- TiNiAs [P6_3/mmc, No. 194], using the HfNiAs cell parameters: AM05 net moment 0.00 μB per atom
- Al4O4I3Br [Cm, No. 8]: HSE06+D3(BJ) (remark: without LO-TO splitting) top optical phonon 714 cm⁻¹
- SrCaYAgSe4 [P2/m, No. 10]: r²SCAN energy of formation -1.85 eV per atom
- Ga3PAs2 [Pmm2, No. 25]: r2SCAN+D3(BJ) computed smallest direct gap 1.323 eV
- CsAuCuTe2 [Cmme, No. 67]: GGA-PBEsol energy of formation -0.36 eV per atom
- WMoCSi [Pmm2, No. 25]: r²SCAN energy of formation 0.04 eV per atom
- Rb2TlGaSe6 [Cm]: r²SCAN volume 30.7 Å³ per atom
- In3Al2P3Sb2 [Imm2, No. 44]: MACE-MPA-0 (machine-learned potential) bulk modulus 62 GPa
- Ta2Ni [Fmmm, No. 69]: RPA@r2SCAN energy of formation -0.08 eV per atom
- Sc6Al2NO [Fm-3m]: r²SCAN energy of formation -1.42 eV per atom
- CsInZrF6 [C2]: r²SCAN (remark: doubtful: it relaxed to a cell whose proportions differ from the given one's by over 8%) lowest optical phonon at the zone centre (negative if imaginary) -41.52 cm⁻¹, mean electronic relative permittivity 2.275, long-wavelength refractive index (mean over directions) 1.508
- Ca3SnPb2Se6 [C2/m]: r2SCAN+SOC volume 27.5 Å³ per atom
- FeGa2S4 [C2/m, No. 12]: BEEF-vdW volume 19.9 Å³ per atom [experiment: FeGa2S4 (P-3m1): volume = 19.91 Å³/atom (diffraction)]
- Li2TeF6 [P-31m, No. 162]: HSE06 (remark: doubtful) lowest optical phonon at the zone centre (negative if imaginary) -112.0 cm⁻¹
- CoFBr [P2_1/m, No. 11]: rVV10 volume 17.9 Å³ per atom
- AlP [P4_2/mnm, No. 136]: MACE-MPA-0 (machine-learned potential) volume 21.6 Å³ per atom
- BeCd4Se5 [I-4, No. 82]: PET-OMat-S+D3(BJ) (machine-learned potential) volume 25.7 Å³ per atom
- ordered Mg0.6Zn0.4O [I4/mmm, No. 139]: WC computed smallest direct gap 3.135 eV
- HfW [P4/nmm, No. 129]: HSE12s density of states within about 0.2 eV of the Fermi level 1.110 states/eV per atom, mean Fermi velocity 3.329 10⁵ m/s
- MnS [I-4m2, No. 119]: DD-r2SCANH largest spin moment on one atom 4.427 μB [experiment: MnS (α, Fm-3m): ordered moment = 5 μB (for Mn, low temperature, neutron diffraction)]
- RbTl2NbSe4 [I-42m, No. 121]: r2SCAN+rVV10 hole mass (harmonic mean over directions) 0.538 m_e
- CaSiSeO6 [P312]: SevenNet-0 (machine-learned potential) elastic constant C44 44.77 GPa, Poisson's ratio (Hill average) 0.275, longitudinal speed of sound in a polycrystal 7.281 km/s, transverse speed of sound in a polycrystal 4.057 km/s, elastic Debye temperature 598.2 K
- Lu4Cu4O4SSe3 [P4mm, No. 99]: optB86b-vdW hole mass (harmonic mean over directions) 0.514 m_e
- ordered CaGa0.5Al0.5 [R3m, No. 160]: r2SCAN+D3(BJ) density of states within about 0.2 eV of the Fermi level 0.477 states/eV per atom, mean Fermi velocity 3.888 10⁵ m/s, shear modulus (Hill average) 21.25 GPa, Young's modulus (Hill average) 51.89 GPa, elastic constant C11 96.50 GPa, elastic constant C12 17.23 GPa